crystal, space group, system, theory, remark, result, experimental value
diamond-cubic Ge, "Fd-3m, cubic", -, r²SCAN, -, shear modulus (Hill average) 54.94 GPa; Young's modulus (Hill average) 132.0 GPa; elastic constant C11 127.8 GPa; elastic constant C12 46.43 GPa; elastic constant C44 67.16 GPa, "shear modulus 54.8 GPa, Young's modulus 133 GPa (single crystal, 298 K, whisker, along its axis), C11 128.5 GPa, C12 48 GPa (single crystal, 300 K), C44 66.66 GPa (single crystal, 298 K)"
TlLiI2, "P4/mmm, tetragonal", -, r²SCAN+rVV10, -, hole mass (harmonic mean over directions) 0.493 m_e, -
Mg2PBr, "R-3m, rhombohedral", -, GGA-PBE, -, electron effective mass 0.31 electron masses, -
antiperovskite Na3OCl, -, -, GGA-PBEsol, -, hole mass (harmonic mean over directions) 1.613 m_e, -
In3ScAl2N6, "P31m, trigonal", -, r²SCAN, without LO-TO splitting, highest zone-center phonon 698 cm⁻¹, -
SrH2, Pnma, on the lattice of BaH2, GGA-PBEsol, without LO-TO splitting, highest zone-center phonon 872 cm⁻¹, -
Al6N2As3Sb, "P3m1, trigonal", -, PBEsol+D3, -, volume 19.1 Å³ per atom, -
Sr2ZrSnO6, Amm2, -, MACE-MPA-0 (machine-learned potential), -, shear modulus (Hill average) 52.62 GPa; Young's modulus (Hill average) 139.6 GPa; Poisson's ratio (Hill average) 0.327; longitudinal speed of sound in a polycrystal 6.058 km/s; transverse speed of sound in a polycrystal 3.074 km/s; elastic Debye temperature 422.1 K, -
Pb2Cd3S4Se, "Imm2, orthorhombic", "(001) in-plane biaxial strain of +1.5%, no out-of-plane cell relaxation", GGA-PBEsol, -, mean distance to the nearest neighbour 2.657 Å; shortest distance from Pb to its first shell of neighbours 2.835 Å; longest distance from Pb to its first shell of neighbours 2.932 Å, -
Bi2TiAlO6, "P4/mmm, tetragonal", -, GGA-PBEsol, without LO-TO splitting, highest zone-center phonon 742 cm⁻¹, -
SnSi5, "P3m1, trigonal", -, HSE06, -, calculated smallest direct gap 0.952 eV, -
Hg2SSe, P-4m2, -0.5% biaxial strain in the (001) plane, PBEsol0, -, calculated band gap 0.00 eV, -
FeCoNi, I4mm, -1% biaxial strain in the (100) plane, SevenNet-0 (machine-learned potential), -, volume 10.7 Å³ per atom, -
CdSnF4, "R-3m, rhombohedral", -, LDA, -, bulk modulus 103 GPa, -
Na3As-type Na3Sb, -, -, PET-OMat-S (machine-learned potential), -, volume 29.9 Å³ per atom, volume 29.48 Å³/atom (diffraction)
Pb2ZnSTe2, "P3m1, trigonal", -, GGA-PBE, -, volume 36.0 Å³ per atom, -
Sr2CaTi2O7, "I4mm, tetragonal", -, GGA-PBE, -, lowest optical phonon at the zone centre (negative if imaginary) -75.77 cm⁻¹; mean electronic relative permittivity 5.458, -
tetrataenite (FeNi), -, +2% isotropic strain within the (001) plane, PET-OMat-S (machine-learned potential), without LO-TO splitting, highest zone-center phonon 277 cm⁻¹, -
CsYTi2O6, "P4/mmm, tetragonal", -, GGA-PBE, -, formation energy -2.85 eV per atom, -
In2GaAlS6, "P-6m2, hexagonal", at 1 gigapascals, r²SCAN, doubtful, hole mass (harmonic mean over directions) 0.520 m_e, -
ordered Sn0.25Ge0.375Si0.375, "Cm, monoclinic", uniaxial strain ∥ [100]: -1.2%, PET-MAD-S 1.6 (machine-learned potential), -, "energy relative to the unstrained cell 1.211 meV/atom; uniaxial stress, positive in tension -1.331 GPa", -
brookite TiO2, "Pbca, orthorhombic", "-3% strain along [001], no Poisson relaxation", LDA, -, hole mass (harmonic mean over directions) 1.463 m_e, "unstrained TiO2 (anatase, I41/amd): hole mass 0.8 m_e (298 K)"
Ti3ZrSe6Te2, Pm, -, PBE+D3(BJ), -, density of states within about 0.4 eV of the Fermi level 0.355 states/eV per atom, -
Fe2PtNi, "Pmmm, orthorhombic", -, EAM (force field), -, shear modulus (Hill average) 42.69 GPa; Young's modulus (Hill average) 118.0 GPa; Poisson's ratio (Hill average) 0.382; longitudinal speed of sound in a polycrystal 4.177 km/s; transverse speed of sound in a polycrystal 1.824 km/s; elastic Debye temperature 269.2 K, -
NiAg3, "P4/mmm, tetragonal", uniaxial strain ∥ [110]: -1%, MACE-MPA-0 (machine-learned potential), without LO-TO splitting, highest zone-center phonon 179 cm⁻¹, -
Zn2HfSnO6, "R3, rhombohedral", +2% isotropic strain within the (0001) plane, optB88-vdW, -, calculated band gap 2.62 eV, -
CoCu, "C2/m, monoclinic", -, EAM (force field), -, volume 11.4 Å³ per atom, -
Al4TeSeS2, P3m1, +1% biaxial strain in the (0001) plane, SevenNet-l3i5+D3(BJ) (machine-learned potential), -, "energy relative to the unstrained cell 1.484 meV/atom; mean in-plane stress, positive in tension 0.949 GPa", -
BeCdZnS3, "P3m1, trigonal", -, GGA-PBE, -, electron effective mass 0.20 electron masses, -
BaZrIn6, P4/mmm, +1% uniaxial strain along [001], revPBE, -, calculated band gap 0.00 eV, -
ordered AlP0.6As0.4, "R3m, rhombohedral", uniaxial strain ∥ [0001]: -1%, MACE-MPA-0 (machine-learned potential), without LO-TO splitting, highest zone-center phonon 438 cm⁻¹, -
3C-SiC, "F-43m, cubic", -3% isotropic strain within the (111) plane, GW (G0W0 from PBE), -, calculated band gap 2.02 eV, "unstrained SiC (3C, F-43m): band gap 2.42 eV (indirect, cryogenic temperature)"